Calculated properties

Experiment gives Ni (Fm-3m) a bulk modulus of 190 GPa (fcc). revTPSS predicts that fcc nickel has a bulk modulus B0 of 243 GPa.
Experimentally, BAsO4 (I-4) has a bulk modulus of 49 GPa (powder, high-pressure X-ray diffraction). AM05 predicts that cristobalite-type boron arsenate has a bulk modulus B0 of 55 GPa.
DFT (PBE) predicts that fluorite-type Sn2Pt has a bulk modulus B0 of 91 GPa.
MACE-MPA-0 (machine-learned potential) predicts that Ga5P2As2Sb in I-4m2 has a bulk modulus B0 of 66 GPa.
SevenNet-0 (machine-learned potential) predicts that Hg6SeS2Te3 in P31m has a bulk modulus B0 of 36 GPa.
SevenNet-l3i5+D3(BJ) (machine-learned potential) predicts that BiSb3S6 in R3m has a bulk modulus B0 of 46 GPa.
MACE-MPA-0 (machine-learned potential) predicts that Nb2LaKO6 in P4/mmm has a bulk modulus B0 of 176 GPa.
rigid-ion Morse (force field) predicts that TiSiO4 (titanium orthosilicate) in R-3m has a bulk modulus B0 of 107 GPa.
DFT-LDA predicts that ZnLa in Pm-3m has a bulk modulus B0 of 59 GPa.
DFT (PBEsol) predicts that Al3Cu in Pm-3m has a bulk modulus B0 of 111 GPa.
PET-OMat-S (machine-learned potential) predicts that TlCuAuLi in F-43m has a bulk modulus B0 of 65 GPa.
When SiC (P63mc) is measured, the bulk modulus is 220 GPa (4H, 300 K, adiabatic, from measured elastic constants). GFN1-xTB (tight binding) predicts that 4H-carborundum in P63mc (P63mc starting geometry (form 1)) has a bulk modulus B0 of 204 GPa.
PET-OMat-S (machine-learned potential) gives NbSiC2 in P63mc a bulk modulus B0 of 184 GPa.
Experimentally, Sn (I4/mmm) has a bulk modulus of 56.65 GPa (body-centered tetragonal, high-pressure phase, extrapolated to zero pressure, diamond anvil XRD). PBE+D3 predicts that bct elemental tin in I4/mmm has a bulk modulus B0 of 48 GPa.
DFT (PBE) gives C2Si in P3m1 a bulk modulus B0 of 239 GPa.
DFT (PBE) gives IrCoAl2 in Fm-3m a bulk modulus B0 of 203 GPa.
Measurements on BaS (Fm-3m) find a bulk modulus of 55.1 GPa (high-pressure X-ray diffraction). SevenNet-0 (machine-learned potential) predicts that B1 barium monosulfide has a bulk modulus B0 of 37 GPa.
Measurements on Ti (P6/mmm) find a bulk modulus of 111 GPa (polycrystal, resonant ultrasound). DFT (PBEsol) predicts that Ti (titanium) in P6/mmm has a bulk modulus B0 of 121 GPa.
SevenNet-0 (machine-learned potential) predicts that Nb4CN3 in Pmmm has a bulk modulus B0 of 295 GPa.
In the lab, unstrained GaAs (cubic, F-43m) shows a bulk modulus of 75 GPa. MACE-MPA-0+D3(BJ) (machine-learned potential) predicts that GaAs (gallium monoarsenide) in F-43m (cell parameters taken from GaP) has a bulk modulus B0 of 118 GPa.
MACE-MPA-0 (machine-learned potential) gives Ga2NbSc in Pmmm a bulk modulus B0 of 114 GPa.
DFT (PBE) gives TiNiAl2 in Fm-3m a bulk modulus B0 of 120 GPa.
MACE-MPA-0 (machine-learned potential) gives Zr2ScKO6 in Pmm2 a bulk modulus B0 of 99 GPa.
SevenNet-l3i5 (machine-learned potential) predicts that cubic perovskite strontium hafnium oxide (at p = 12 GPa) has a bulk modulus B0 of 214 GPa.